First-principles data

Formula, Symmetry, System, Method, Remark, Result, expt.
manganese arsenide, No. 62, "(001) facet, 6.0 Å slab", PBEsol, -, N(E) within ~0.2 eV of EF 0.774 states/eV per atom; spin polarization ratio near the Fermi energy -30.49 %; maximum site-projected spin moment 2.746 μ_B, -
wurtzite zinc telluride, No. 186, "(11-20) facet, 10.9 Å slab", PBE, -, EA 3.47 eV, ZnTe (F-43m): electron affinity = 3.5 eV (300 K)
lithium gallium oxide, No. 123, -, PBE+D3(BJ), -, volume per atom 8.5 Å^3/atom, LiGaO2 (Pna21): volume = 10.75 Å³/atom (diffraction)
monoclinic cobalt monogermanide, No. 12, "(100) facet, 11.4 Å slab", LDA, doubtful: it includes the strain energy of another functional's geometry, surface energy σ 2.14 J/m2, -
Ti2N2O, No. 36, -, MACE-MPA-0 (machine-learned potential), -, min. optical phonon freq. at Γ (imag. as negative) 79.52 1/cm, -
nickel gallium sulfide, -, "Sn_Ga center in a sheet, 1-in-8 replacement", PBE, not the ground state, total spin magnetic moment of the cell 6.99 μ_B; maximum site-projected spin moment 1.276 μ_B, -
ZrTiW2N2, No. 38, "(010) facet, 7.0 Å slab", PBE, doubtful: the cell's symmetry or starting geometry may have kept it from a lower structure, surface energy σ 2.42 J/m2, -
Ga2Al2As3Sb, No. 160, "(11-20) facet, 8.3 Å slab", LDA, -, VBM depth below vacuum 5.11 eV, -
SnSeS, Imma, "(110) surface, 5.4 Å film", PBE+D3(BJ), -, VBM depth below vacuum 5.71 eV, -
ordered Si2.5Ge0.5C2, No. 8, "neutral Va_Si center (next to 2 C), 30-atom cell, μi = μi(pure element)", PBE, -, formation energy 0.83 eV, -
tantalum(IV) sulfide, No. 166, -, PBE+D3(BJ), -, N(E) within ~0.2 eV of EF 0.479 states/eV per atom; Fermi-surface average of vF 5.385 10⁵ m/s, -
WSBr, No. 216, "Te_Br center, dopant: Te, 25%", PBE, -, cell parameter a 10.15 Å; average distance from the impurity site to the 3 nearest atoms 2.821 Å; per-atom volume change ΔV/V0 2.562 %, -
Fe3Ni3O8, No. 166, -, PBEsol, doubtful, volume per atom 9.2 Å^3/atom, -
TiAu4, No. 87, -, WC, doubtful, N(E) within ~0.2 eV of EF 0.469 states/eV per atom, -
WMoN, No. 10, "(110) facet, 4.9 Å slab", PBE, -, vacuum work function 4.61 eV, -
Y3Ag3PbSi2, No. 174, -, PET-MAD-S 1.6 (machine-learned potential), -, volume per atom 21.5 Å^3/atom, -